Calculated properties

Crystal & Symmetry & measured & Theory & Result \\
\hline
RuIr$_3$ & I4/mmm, No. 139 & - & DFT-r2SCAN & ΔE$_f$ -0.04 eV/atom \\
Zn5SeS4 & I-4m2 & - & HSE06+D3 & ΔE$_f$ -0.93 eV/atom \\
BaCaPd & P2$_1$/c, No. 14 & - & DFT-r2SCAN & volume per atom 34.0 Å³ per atom \\
(112)-oriented Ba$_2$PdGa$_7$ surface & P4mm, No. 99 & - & DFT-r2SCAN & surface energy γ 0.78 J/m² \\
mullite-type Bi$_2$Ga$_4$O$_9$ & - & band gap = 2.75 eV (powder) & DFT-HSE06 & calculated VBM–CBM gap 4.32 eV \\
NbCrGe & P-62m, No. 189 & - & r²SCAN+rVV10 & ΔE$_f$ -0.32 eV/atom \\
KBi2 & Fd-3m & - & r²SCAN+rVV10 & volume per atom 35.3 Å³ per atom \\
Sc$_2$FeSi$_2$ & C2/m, No. 12 & - & DFT-r2SCAN & mass density 4.08 g/cm^3; E$_{compound}$ − E$_{competing}$ phases -6 meV/atom; electronic DOS g(E$_F$) 0.39 per eV per atom \\